First-principles data

| formula | symmetry | method | result | observed |
|---|---|---|---|---|
| diamond-cubic Ge | Fd-3m | GFN1-xTB (tight binding) | volume 24 A^3/atom | volume 22.63 Å³/atom (298 K, diffraction) |
| CsRbGa2BrCl5 | Imm2 | PBEsol | volume 28 A^3/atom | - |
| Al2AsSb | P3m1 | PET-OMat-S (machine-learned potential) | lowest optical phonon frequency at Γ (imaginary shown as negative) 35.22 1/cm | - |
| silver lithium scandium chloride (Ag2LiScCl6) | Fm-3m | AM05 | electron effective mass 0.35 m_0 | - |